First-principles data

MgAl2 (Fd-3m), +1.5% biaxial strain parallel to (001)
functional: DFT (PBEsol)
minimum optical phonon frequency ω_min at the Γ point (imaginary modes negative): 107.4 1/cm

La3Ti2N3O4 (I-4m2), at 4 GPa
functional: DFT (PBEsol)
volume per atom: 12.7 Å3/atom

Ce2SnSiO8 (I-4m2), +1% biaxial strain parallel to (110)
functional: SevenNet-0 (machine-learned potential)
ΔE vs. the undeformed cell: 1.488 meV per atom
mean in-plane stress (negative in compression): 1.694 GPa

Sr2HfTaO6 (P4/mmm)
functional: DFT (PBE)
volume per atom: 13.8 Å3/atom

Li2CrCoP2 (P-4m2)
functional: WC
magnetization M: 0.29 Bohr magnetons per atom

ordered Hf0.5Zr0.5Si (Pmc21)
functional: MACE-MPA-0 (machine-learned potential)
volume per atom: 17.3 Å3/atom

ordered W0.5Mo0.5N (Pmm2)
functional: DFT (PBEsol)
B_0: 388 GPa

Ti2Ag (I4/mmm), in the unit cell of Zr2Ag
functional: DFT (PBEsol)
mean nearest-neighbour distance: 2.968 angstrom
mean bond length between the Ti site and its 12 nearest neighbours: 3.066 angstrom

Ba3SrZr2O8 (Amm2), -1.5% [001] uniaxial strain
functional: HSE06@PBE
calculated VBM–CBM gap: 4.97 eV

ordered W0.4Mo0.6N (P-6m2), +1.6% biaxial strain parallel to (0001)
functional: PET-MAD-S 1.6 (machine-learned potential)
volume per atom: 10.3 Å3/atom

Ba2ZrPbO6 (P4/mmm)
functional: DFT (PBE)
mass density: 7.066 g/cm3
mean nearest-neighbour distance: 2.298 angstrom
a: 4.290 angstrom
c-axis lattice parameter: 8.541 angstrom
mean bond length between the Pb site and its 6 nearest neighbours: 2.162 angstrom

titanium orthosilicate (TiSiO4) (I41md)
functional: MACE-MPA-0 (machine-learned potential)
B_0: 244 GPa

KYS2 (R-3m), +1.5% [11-20] uniaxial strain
functional: DFT-LDA
calculated VBM–CBM gap: 2.15 eV
lab value: KYS2 (R-3m): band gap 4.01 eV (doped, band edge in photoluminescence excitation)

MoSiC2 (P3m1), +4.5% biaxial strain parallel to (11-20)
functional: optB86b-vdW
electronic density of states near the Fermi level (within about 0.4 eV): 0.473 states/eV per atom

CdZn2Te3 (I-4m2), +4.5% shear deformation between [001] and [110]
functional: r2SCAN+D3(BJ)-ATM
ΔE vs. the undeformed cell: 5.159 meV per atom
σ_shear: 1.214 GPa

Sn4Ge4Te9S3 (P1), -1.5% [100] uniaxial strain
functional: rVV10
volume per atom: 32.2 Å3/atom

ordered Ta0.4Nb0.6N (Immm)
functional: MACE-MPA-0 (machine-learned potential)
minimum optical phonon frequency ω_min at the Γ point (imaginary modes negative): -130.0 1/cm

TaWPt2Te8 (P2/m)
functional: r2SCAN meta-GGA
remark: doubtful: it relaxed to a cell whose proportions differ from the given one's by over 8%
volume per atom: 28.2 Å3/atom

TaNbN2 (Pmmn), at 2.5 GPa
functional: optB88-vdW
electronic density of states near the Fermi level (within about 0.2 eV): 0.425 states/eV per atom

AuSbS2 (C2/m)
functional: DFT (PBE)
volume per atom: 22.0 Å3/atom

PtCo2NiSi8 (R3m)
functional: PET-OMat-S (machine-learned potential)
C44: 44.92 GPa

pyrochlore La2Ti2O7 (Fd-3m)
functional: DFT (PBEsol)
volume per atom: 12.6 Å3/atom
lab value: La2Ti2O7 (P21): volume 12.65 Å³/atom (diffraction)

lead metagermanate (PbGeO3) (R32)
functional: MACE-MPA-0+D3(BJ) (machine-learned potential)
volume per atom: 13.1 Å3/atom
lab value: PbGeO3 (R-3): volume 17.08 Å³/atom (293 K, diffraction)

gallium phosphide (GaP)
functional: DFT (PBE)
calculated E_g (direct): 1.468 eV
lab value: smallest direct gap 2.9 eV (extrapolated to 0 K, photoconductivity)

In2ScAlO6 (P-6m2)
functional: DFT (PBEsol)
remark: doubtful
harmonic mean of the directional hole effective masses: 2.449 m0

Sr2SeSO2 (Cc)
functional: SevenNet-0 (machine-learned potential)
remark: doubtful: the cells may differ in a second way, such as a distortion that only some of them made, so their differences needn't come from the stated change
volume per atom: 23.1 Å3/atom

Pb4TiRuTa2O12 (I4/mmm)
functional: MACE-MPA-0 (machine-learned potential)
C44: 50.24 GPa

Sr2CaTi3O9 (P4/mmm), at 1.5 GPa
functional: DFT (PBEsol)
remark: doubtful
harmonic mean of the directional hole effective masses: 1.121 m0

TlSe-type In0.5Ga0.5Te (I4/mcm)
functional: vdW-DF-cx
remark: doubtful: it includes the strain energy of another functional's geometry
formation enthalpy: -0.32 eV atom⁻¹

ordered W0.5Mo0.5O3 (P4mm), -0.8% [100] uniaxial strain
functional: MACE-MPA-0 (machine-learned potential)
ΔE vs. the undeformed cell: 0.540 meV per atom
uniaxial stress σ (positive in tension): -1.467 GPa

YSc2Ga3N6 (P3m1)
functional: DFT (PBEsol)
harmonic mean of the directional hole effective masses: 0.624 m0

Hf3SnO8 (P4/mmm)
functional: GLLB-SC
harmonic mean of the directional hole effective masses: 0.865 m0